Computed values

Task: estimate the PBEsol result for monoclinic MgNbO₆Sr₂ (space group C2/m, monoclinic).
Answer: volume 12.7 Å³/atom

Task: estimate the HSE06+D3(BJ) result for IrSeBr (space group Pmmn) (at 1 GPa).
Answer: volume 21.5 Å³/atom

Task: estimate the PBEsol result for cubic NiTa₇ (space group Im3̄m, cubic).
Answer: volume 16.7 Å³/atom

Q: What does PET-OMAD-S (machine-learned potential) give for trigonal C₂Nb₃Sn₂Ti (space group P3m1, trigonal)?
A: The volume is 15.3 Å³/atom.

Q: What does r²SCAN give for orthorhombic As₅B₂In₃ (space group Imm2, orthorhombic)?
A: The volume is 21.7 Å³/atom.

In the lab, unstrained CO2 (Pa-3) shows a volume of 14.82 Å³/atom (150 K, diffraction).
Q: What does r²SCAN+D3(BJ) give for CO₂-III (-1.2% strain applied along the [100] axis)?
A: The volume is 13.5 Å³/atom.

Task: estimate the HSE06 result for monoclinic La₇O₁₂Y (space group Pm, monoclinic) (biaxially strained by -1.6% in the (001) plane).
Answer: volume 15.1 Å³/atom

Task: estimate the r²SCAN result for tetragonal BiScZn (space group P4/nmm, tetragonal).
Answer: volume 23.6 Å³/atom

Task: estimate the r²SCAN result for tetragonal CuInOTe (space group P4/nmm, tetragonal).
Answer: volume 18.4 Å³/atom

Task: estimate the WC result for cubic H₆LaNaRu (space group F4̄3m, cubic).
Answer: volume 10.5 Å³/atom

Q: What does r²SCAN give for monoclinic BCdH₅ (space group C2/c, monoclinic) (biaxially strained by -0.5% in the (001) plane)?
A: The volume is 10.0 Å³/atom.

Task: estimate the PET-OMat-S (machine-learned potential) result for BaSrMnVO6 (space group F-43m).
Answer: volume 12.5 Å³/atom

When OPb (P4/nmm) is measured, the volume is 19.68 Å³/atom (77 K, diffraction).
Q: What does revTPSS give for cubic OPb (space group Fm3̄m, cubic)?
A: The volume is 17.2 Å³/atom.

Experiment gives C9H11NO3 (P1) a volume of 9.32 Å³/atom (173 K, diffraction).
Q: What does PET-MAD-S 1.6+D3(BJ) (machine-learned potential) give for C9H11NO3 (space group P1)?
A: The volume is 9.0 Å³/atom.

Q: What does r²SCAN give for Ti3Ga3Al2 (space group Pmmm)?
A: The volume is 15.6 Å³/atom.

Q: What does r²SCAN+SOC give for trigonal InScSi₂ (space group P3̄m1, trigonal)?
A: The volume is 19.9 Å³/atom.

Q: What does r²SCAN give for MnPt2Al (space group Cmmm) (+3% biaxial strain in the (010) plane) (remark: not the ground state)?
A: The volume is 14.8 Å³/atom.

Q: What does PBEsol give for monoclinic Na₆O₇Si₂ (space group P2/c, monoclinic) (biaxially strained by -1% in the (001) plane)?
A: The volume is 13.2 Å³/atom.

Q: What does PBEsol give for hexagonal Cu₆InPt (space group P6̄m2, hexagonal) (under an applied pressure of 7.5 GPa)?
A: The volume is 12.4 Å³/atom.

Task: estimate the r²SCAN result for cubic Cl₆TiZn (space group Fm3̄m, cubic).
Answer: volume 27.3 Å³/atom

Task: estimate the PET-MAD-S 1.6 (machine-learned potential) result for rhombohedral GeLiNaO₆Te (space group R3, rhombohedral).
Answer: volume 11.6 Å³/atom

Q: What does PET-MAD-S 1.6 (machine-learned potential) give for rhombohedral Pd₃Rh₂ (space group R3̄m, rhombohedral) (under an applied pressure of 8 GPa)?
A: The volume is 13.9 Å³/atom.

Q: What does PET-OMat-S (machine-learned potential) give for monoclinic SSe₂Te₃Zn₆ (space group Pm, monoclinic) (biaxially strained by +3% in the (001) plane)?
A: The volume is 27.0 Å³/atom.

Measurements on Ga2O3 (C2/m) find a volume of 10.44 Å³/atom (273 K, diffraction).
Q: What does PBEsol give for post-perovskite Ga₂O₃?
A: The volume is 9.3 Å³/atom.

Q: What does r²SCAN give for hexagonal C₂CdTlZr₄ (space group P6̄m2, hexagonal)?
A: The volume is 18.5 Å³/atom.

Q: What does PBEsol give for Gd2Mn2O7 (space group C2/m) (-2.4% uniaxial strain along [100])?
A: The volume is 14.4 Å³/atom.

Task: estimate the MACE-MPA-0 (machine-learned potential) result for tetragonal Mn₃RhTi₄ (space group P4/mmm, tetragonal) (-4.5% strain applied along the [110] axis).
Answer: volume 13.4 Å³/atom

Q: What does PBEsol give for monoclinic Ge₂IrNi₃Si₂ (space group Pm, monoclinic)?
A: The volume is 13.1 Å³/atom.

Q: What does r²SCAN give for orthorhombic HgPbSn₂Te₄ (space group Imma, orthorhombic) (46% unlike-species pairs, Imma ordering)?
A: The volume is 31.9 Å³/atom.

Q: What does PET-OMat-S (machine-learned potential) give for monoclinic C₂CrHfN₂Ti₂ (space group Cm, monoclinic) (58% unlike-species pairs, Cm ordering)?
A: The volume is 10.3 Å³/atom.

Task: estimate the PET-MAD-S 1.6 (machine-learned potential) result for La2AsTe (space group Cmme).
Answer: volume 31.9 Å³/atom

Task: estimate the HSE06 result for tetragonal CoCrPPt₄ (space group P4/mmm, tetragonal) (remark: doubtful).
Answer: volume 14.7 Å³/atom